Calculated properties

At the rev-vdW-DF2 level, rhombohedral AsBGaSb (R3m) shows a volume per atom of 20.2 Å^3/atom.

According to LDA, orthorhombic AgBrInP (I212121) (2 GPa) has a calculated band gap of 0.55 eV.

According to MACE-MPA-0 (machine-learned potential), ThReB4 (Cmmm) (-1% biaxial strain in the (001) plane) has a strain energy of 3.899 meV per atom and a direction-averaged in-plane stress σip (positive for tension) of -5.706 GPa.

According to BLYP, hexagonal MoS4V (P-6m2) (remark: doubtful: it includes the strain energy of another functional's geometry) has a ΔHf of -0.75 eV atom⁻¹.

According to PET-OMat-S (machine-learned potential), orthorhombic ordered Ge0.375Si0.625 (Pmm2) (ε_biax = +3% in the (001) plane, all other strains zero) has a wavenumber of the lowest-lying optical phonon at the Brillouin zone centre (negative if imaginary) of 84.97 cm-1.

According to r2SCAN, CuZnBiS4 (I-4) (at 0.5 GPa) has a lattice parameter a of 5.331 Å, a c-axis length of 11.05 Å, a theoretical density of 4.930 g/cm^3, an average nearest-neighbor distance ⟨dNN⟩ of 2.318 Å and an average nearest-neighbor distance at the 4-coordinate Cu site of 2.271 Å.

According to TPSS, rhombohedral BiO3Sc (R3m) (remark: doubtful: it includes the strain energy of another functional's geometry) has a ΔHf of -2.39 eV atom⁻¹.

At the PBEsol level, Ba3Au2 (R-3) (+1% biaxial strain in the (0001) plane) shows a density of states N(E) averaged over approximately EF ± 0.4 eV of 0.847 states/eV per atom, a strain energy of 0.527 meV per atom and a direction-averaged in-plane stress σip (positive for tension) of 0.232 GPa.

At the PBE+D3(BJ) level, TaWS3Se (P3m1) (+1% biaxial strain in the (0001) plane, other dimensions held) shows an average nearest-neighbor distance ⟨dNN⟩ of 2.465 Å, a shortest Se nearest-neighbour distance of 2.547 Å and a first-shell Se bond distance (max.) of 2.547 Å.

At the MACE-MPA-0 (machine-learned potential) level, WSiC2 (P63mc) (-2% biaxial strain in the (0001) plane) (remark: without LO-TO splitting) shows a highest-frequency Γ mode without LO–TO splitting of 752 cm-1.

As measured, InLiO2 (I41/amd) has an optical gap of 4.0 eV (from a Tauc plot, at an unstated temperature, by diffuse reflectance, on a powder). According to PBEsol, alpha-LiFeO2-type InLiO2 has a calculated band gap of 1.91 eV.

According to PBE, trigonal ordered WSe0.25Te1.75 (P3m1) (+2% (0001) biaxial strain) has a calculated minimum direct band gap of 0.481 eV.